First-principles data

Crystal; Space group; System; Theory; Remark; Result; lab value
Sr₃InO; Pm3̄m; +1% isotropic strain within the (001) plane; HSE06; -; "density of states within about 0.2 eV of the Fermi level 0.664 states/eV per atom; energy relative to the unstrained cell 0.302 meV/atom; mean in-plane stress, positive in tension 0.184 GPa"; -
HfTi₂FeOs₂Al₆; Imm2; -; TASK; doubtful; mean electron effective mass 0.45 electron masses; -
In2Al4AsPSb4; Cm; -; MS0; doubtful: the gap is so narrow that the bands may be inverted; hole mass (harmonic mean over directions) 0.145 m_e; -
PbLaAuSeTe₂; Cmcm; -; r²SCAN; -; volume 30 Å³ per atom; -
YInO₂S; P4mm; -; SevenNet-l3i5+D3(BJ) (machine-learned potential); -; lowest optical phonon at the zone centre (negative if imaginary) 103.4 cm⁻¹; -
Ga₂TeSe₂; Cm; -; LDA; -; volume 25 Å³ per atom; Ga2TeSe2 (I41md): volume 28.26 Å³/atom (diffraction)
IrPdSi₂; Pmc2₁; -; HSE06; -; volume 14 Å³ per atom; -
Sr2AuP; Fm-3m; -; HSE06; -; calculated band gap 0.9 eV; -